Nb3BiO9 (010) (Pc) | r²SCAN | surface formation energy 0.7 J/m2
LaNiSbO6 (P312) | r²SCAN | computed band gap 1.7 eV
sodium holmium tetrafluoride (P-1) | r2SCAN0 | formation enthalpy -4.1 eV/atom; vs lab value: NaHoF4 (alloy, P-6): formation enthalpy -2308 kJ/mol, or -3.987 eV/atom (298 K, oxide melt solution calorimetry)
KCo2Ge2 (I4/mmm) | r²SCAN | net magnetic moment μ 0.0 Bohr magnetons per atom